Computed values

At the Tersoff (force field) level, SiGe (space group P3m1) (remark: without LO-TO splitting) shows a highest phonon wavenumber at q = 0 (without LO–TO splitting) of 506 cm^-1. Measurements on Si0.5Ge0.5 (diamond-type random alloy, Fd-3m) find a highest zone-centre phonon of 490 cm⁻¹ (film, 300 K, Raman scattering).
According to PET-OMAD-S (machine-learned potential), NbWO$_4$ (space group Cmmm) (remark: without LO-TO splitting) has a highest phonon wavenumber at q = 0 (without LO–TO splitting) of 709 cm^-1.
According to PBEsol, wurtzite InN (under biaxial strain of +3% in the (10$\bar{1}$0) plane) (remark: without LO-TO splitting) has a highest phonon wavenumber at q = 0 (without LO–TO splitting) of 533 cm^-1. In the lab, InN (F-43m) shows a highest zone-centre phonon of 457 cm⁻¹ (film, Raman scattering).
According to PBE, wurtzite CuCl (under uniaxial strain of -0.8% in the [1$\bar{1}$00] direction) (remark: without LO-TO splitting) has a highest phonon wavenumber at q = 0 (without LO–TO splitting) of 247 cm^-1. As measured, unstrained CuCl (F-43m) has a highest zone-centre phonon of 173 cm⁻¹ (single crystal, 80 K, Raman).
At the PET-OMat-S (machine-learned potential) level, Al2Mo (space group Fm-3m) (on the lattice of Al2Cu) (remark: without LO-TO splitting) shows a highest phonon wavenumber at q = 0 (without LO–TO splitting) of 349 cm^-1.
At the PBE level, an atomically thin sheet of ordered Zr$_{0.5}$Ti$_{0.5}$SeTe (in-plane ε$_{xx}$ = ε$_{yy}$ = +1.5%) (remark: without LO-TO splitting) shows a highest phonon wavenumber at q = 0 (without LO–TO splitting) of 262 cm^-1.
At the MACE-MPA-0+D3(BJ) (machine-learned potential) level, PbSrZr$_2$O$_6$ (space group Pmm2) (remark: without LO-TO splitting) shows a highest phonon wavenumber at q = 0 (without LO–TO splitting) of 742 cm^-1.
At the PBEsol level, Rb$_2$LuAgI$_6$ (space group Fm$\bar{3}$m) (remark: without LO-TO splitting) shows a highest phonon wavenumber at q = 0 (without LO–TO splitting) of 142 cm^-1.
According to PBEsol, B20 CoGe (4 GPa) (remark: without LO-TO splitting) has a highest phonon wavenumber at q = 0 (without LO–TO splitting) of 308 cm^-1.
According to SevenNet-l3i5 (machine-learned potential), ordered Sc$_{0.5}$Al$_{0.5}$NO$_4$ (space group C2) (remark: without LO-TO splitting) has a highest phonon wavenumber at q = 0 (without LO–TO splitting) of 1050 cm^-1.
At the WC level, LaAu (space group Cmcm) (remark: without LO-TO splitting) shows a highest phonon wavenumber at q = 0 (without LO–TO splitting) of 132 cm^-1.
According to Stillinger-Weber (force field), Zn$_6$SeS$_2$Te$_3$ (space group P31m) (remark: without LO-TO splitting) has a highest phonon wavenumber at q = 0 (without LO–TO splitting) of 412 cm^-1.
According to PBEsol, Y2PCl3 (space group P4/mmm) (remark: without LO-TO splitting) has a highest phonon wavenumber at q = 0 (without LO–TO splitting) of 260 cm^-1.
At the PBE level, spinel Na$_2$MoO$_4$ (under biaxial strain of -0.75% in the (111) plane) (remark: without LO-TO splitting) shows a highest phonon wavenumber at q = 0 (without LO–TO splitting) of 873 cm^-1. In experiments on unstrained Na2MoO4 (cubic spinel, Fd-3m), the highest zone-centre phonon is 888 cm⁻¹ (powder, 300 K, Raman spectroscopy).
At the PBE level, K$_2$MgSnF$_6$ (space group C2/m) (remark: without LO-TO splitting) shows a highest phonon wavenumber at q = 0 (without LO–TO splitting) of 427 cm^-1.
According to MACE-MPA-0 (machine-learned potential), CaAl$_2$HfO$_6$ (space group P4/mmm) (remark: without LO-TO splitting) has a highest phonon wavenumber at q = 0 (without LO–TO splitting) of 821 cm^-1.
According to PBE, SnTiO$_4$ (space group I4$_1$md) (lattice parameters set to GeTiO$_4$ values) (remark: without LO-TO splitting) has a highest phonon wavenumber at q = 0 (without LO–TO splitting) of 890 cm^-1.
According to PBE, NiZnSn$_2$ (space group P$\bar{3}$m1) (under biaxial strain of -3% in the (0001) plane) (remark: without LO-TO splitting) has a highest phonon wavenumber at q = 0 (without LO–TO splitting) of 209 cm^-1.
At the PET-MAD-S 1.6 (machine-learned potential) level, AuInS2 (space group P3m1) (remark: without LO-TO splitting) shows a highest phonon wavenumber at q = 0 (without LO–TO splitting) of 308 cm^-1.
At the PET-OMat-S+D3(BJ) (machine-learned potential) level, Ga2TeSe (space group P-6m2) (at 2 GPa) (remark: without LO-TO splitting) shows a highest phonon wavenumber at q = 0 (without LO–TO splitting) of 300 cm^-1.
At the Stillinger-Weber (force field) level, an atomically thin sheet of ordered W$_{0.5}$Mo$_{0.5}$SSe (uniaxial Δa/a$_0$ = +0.8%, with a the shortest lattice vector) (remark: without LO-TO splitting) shows a highest phonon wavenumber at q = 0 (without LO–TO splitting) of 466 cm^-1.
According to revPBE, MgSiNSb (space group P3m1) (under uniaxial strain of -1% in the [0001] direction) (remark: without LO-TO splitting) has a highest phonon wavenumber at q = 0 (without LO–TO splitting) of 830 cm^-1.
According to MACE-MPA-0 (machine-learned potential), Ba$_3$TaZr$_2$O$_9$ (space group P4/mmm) (remark: without LO-TO splitting) has a highest phonon wavenumber at q = 0 (without LO–TO splitting) of 631 cm^-1.
At the PBE+D3(BJ) level, Mg$_2$ZnCl$_6$ (space group C2/m) (under biaxial strain of +1% in the (001) plane) (remark: without LO-TO splitting) shows a highest phonon wavenumber at q = 0 (without LO–TO splitting) of 318 cm^-1.
According to GFN1-xTB (tight binding), ordered In$_{0.5}$Ga$_{0.5}$N (space group Pmc2$_1$) (remark: without LO-TO splitting) has a highest phonon wavenumber at q = 0 (without LO–TO splitting) of 459 cm^-1.
According to rigid-ion Morse (force field), GeSi$_2$O$_6$ (space group C222) (remark: without LO-TO splitting) has a highest phonon wavenumber at q = 0 (without LO–TO splitting) of 1078 cm^-1.
According to AM05, CsCl-type TiFe (under biaxial strain of +3.6% in the (001) plane) (remark: without LO-TO splitting) has a highest phonon wavenumber at q = 0 (without LO–TO splitting) of 224 cm^-1.
According to PBE, an atomically thin sheet of GeSe (remark: without LO-TO splitting) has a highest phonon wavenumber at q = 0 (without LO–TO splitting) of 232 cm^-1.
At the SevenNet-l3i5 (machine-learned potential) level, Hf$_2$NbO$_6$ (space group P$\bar{3}$m1) (remark: without LO-TO splitting) shows a highest phonon wavenumber at q = 0 (without LO–TO splitting) of 559 cm^-1.
According to MACE-MPA-0 (machine-learned potential), W$_3$SeO$_{12}$ (space group Pmmm) (remark: without LO-TO splitting) has a highest phonon wavenumber at q = 0 (without LO–TO splitting) of 975 cm^-1.
At the PBE level, a sheet of In2TeSe (+2% biaxial strain in its plane) (remark: without LO-TO splitting) shows a highest phonon wavenumber at q = 0 (without LO–TO splitting) of 194 cm^-1.
At the SevenNet-l3i5 (machine-learned potential) level, PbBeS$_2$ (space group R$\bar{3}$m) (remark: without LO-TO splitting) shows a highest phonon wavenumber at q = 0 (without LO–TO splitting) of 348 cm^-1.